Simulation summary

We ran r²SCAN on IrF₅ [C2/c] and found that its formation energy is -1.57 eV per atom. When PtSr₂H₅ [Cmmm] is calculated with r²SCAN, the density is 5.71 g/cm³, the energy above competing phases is 37 meV/atom and the cohesive energy is 3.27 eV/atom. We ran HSE06+D3 on antifluorite Be₂C and found that its magnetic moment is 0.00 μB per atom. When BaEu2NiO5 [Immm] is calculated with r2SCAN+U, the calculated least direct gap is 0.32 eV. We ran r²SCAN on Cu₄Ca₂Si₃P [P4mm] and found that its volume is 15.8 Å³ per atom. When ReO₂ [P2₁/c] is calculated with r²SCAN, the formation energy is -1.55 eV per atom. As measured, ReO2 (phase not stated) has a formation enthalpy of -423 kJ/mol (298 K). We ran r2SCAN+rVV10 on NiK₂Br₄ [I4/mmm] and found that its volume is 29.3 Å³ per atom. When BaZnSe2 [P3121] is calculated with r²SCAN, the magnetic moment is 0.00 μB per atom. We ran r2SCANh on Ac2TiO2N2 [Imm2] and found that its calculated least direct gap is 2.62 eV, its density is 8.80 g/cm³ and its energy above competing phases is -31 meV/atom. When MoTaBa₂O₆ [Fm3̄m] is calculated with r2SCANh, the formation energy is -3.02 eV per atom. We ran r2SCAN+D4 on B₃O₃F₃ [R3] and found that its volume is 13.2 Å³ per atom. We ran r2SCAN+U+rVV10 on CrAgK₂Cl₆ [P3̄m1] and found that its volume is 26.3 Å³ per atom. We ran r2SCAN+rVV10 on HgAs₂ [I4₁22] and found that its formation energy is 0.04 eV per atom. When RbGeF3 [R3c] is calculated with GGA-PBEsol, the magnetic moment is 0.00 μB per atom. When CaLiF₃ [Pnma] is calculated with GGA-PBE, the density is 3.02 g/cm³, the energy above competing phases is 37 meV/atom and the cohesive energy is 4.89 eV/atom. When Li6Cu2ZnO6 [C2/m] is calculated with r²SCAN, the volume is 9.8 Å³ per atom. We ran r²SCAN on Co₂O₃H₃Br [R3̄m] (remark: the magnetic order is undecided) and found that its largest atomic moment is 2.61 μB, its magnetisation is 0.34 T and its lead of parallel spins over the best other order is -8 meV per magnetic atom. We ran PBEsol+DMFT at 600 K with a fixed double counting, paramagnetic on RhFe₂B [Cmcm] (double counting: fixed, kelvin: 600) and found that its paramagnet's gap by DMFT is 0.0 eV, its paramagnet's largest lasting local moment along one axis by DMFT is 2.3 μB and its largest instantaneous local moment along one axis by DMFT is 2.63 μB. We ran r²SCAN on Rh₃SrGe₂ [Imma] and found that its density is 8.55 g/cm³, its energy above competing phases is -55 meV/atom, its cohesive energy is 5.08 eV/atom and its states at Fermi level is 0.35 per eV per atom. We ran r²SCAN on MnNiSb2 [P-3m1] and found that its formation energy is -0.21 eV per atom. When RhMn₂Cl₆ [Pnnm] is calculated with r2SCAN+rVV10, the magnetic moment is 0.00 μB per atom. We ran r²SCAN on TiZrO₄ [I4̄2m] (no spin) and found that its density is 5.36 g/cm³ and its cohesive energy is 7.04 eV/atom. Experimentally, TiZrO4 (orthorhombic, Pbcn) has a density of 5.15 g/cm³ (theoretical density from unit cell). When CoOsIr [P-3m1] is calculated with GGA-PBEsol, the volume is 13.0 Å³ per atom. When YCu3Cr4O12 [Im-3] is calculated with r²SCAN, the volume is 9.5 Å³ per atom. We ran GGA-PBE on NiHo₂BaO₅ [Immm] and found that its bulk modulus is 136 GPa. We ran GGA-PBE on MnCl₂ [R3̄m] and found that its density is 2.61 g/cm³, its energy above competing phases is -205 meV/atom and its cohesive energy is 3.37 eV/atom. In the lab, it shows a density of 2.977 g/cm³ (C19) and a cohesive energy of 3.5 eV per atom (heats of formation). When PdBrCl [P-1] is calculated with rev-vdW-DF2, the calculated least direct gap is 0.88 eV. When Mg3N2 [P-3m1] is calculated with r²SCAN, the volume is 11.4 Å³ per atom. We ran r2SCAN+U on ReCo₂NiO₆ [R3] and found that its volume is 10.4 Å³ per atom. When Rh₂Co₃Y [P6/mmm] is calculated with GGA-PBE, the density is 8.53 g/cm³, the energy above competing phases is 196 meV/atom, the cohesive energy is 5.29 eV/atom and the states at Fermi level is 1.43 per eV per atom. When FeNa₄O₃ [Cmc2₁] is calculated with r²SCAN, the volume is 15.9 Å³ per atom. Experiment gives FeNa4O3 (Cc) a volume of 14.99 Å³/atom (diffraction). When CoSr₂H₅ [P4/nmm] is calculated with r²SCAN, the calculated band gap is 0.38 eV.